rock-salt NaCl (space group Fm-3m), at 2 GPa | DFT (PBEsol) | cell volume per atom: 20.5 Å3/atom; vs measured: NaCl (Fm-3m) at ambient pressure: volume = 22.43 Å³/atom (298 K, diffraction)
SnNaN (space group P6_3mc, #186) | DFT (LDA) | cell volume per atom: 16.6 Å3/atom; vs measured: volume = 17.44 Å³/atom (220 K, diffraction)
B2 ZnY (space group Pm-3m, #221) | DFT (PBEsol) | cell volume per atom: 21.8 Å3/atom; vs measured: volume = 22.90 Å³/atom (diffraction)
AlAs, +0.5% uniaxial deformation along [001] | DFT (PBEsol) | cell volume per atom: 22.9 Å3/atom; vs measured: unstrained AlAs (F-43m): volume = 22.67 Å³/atom (diffraction)
ScC2 (space group P6/mmm) | r2SCAN+D3(BJ) | cell volume per atom: 8.2 Å3/atom
WC-type NbN (space group P-6m2), -1% uniaxial strain along [11-20] | DFT (LDA) | cell volume per atom: 10.4 Å3/atom; vs measured: unstrained NbN (P-6m2): volume = 10.44 Å³/atom (diffraction)
Ba2NCl (space group R-3m, #166) | PET-OMAD-S (machine-learned potential) | cell volume per atom: 27.0 Å3/atom
YSi2 (space group I4/mmm) | SevenNet-0 (machine-learned potential) (remark: doubtful: it relaxed to a cell whose proportions differ from the given one's by over 8%) | cell volume per atom: 19.3 Å3/atom; vs measured: YSi2 (P6/mmm): volume = 17.53 Å³/atom (diffraction)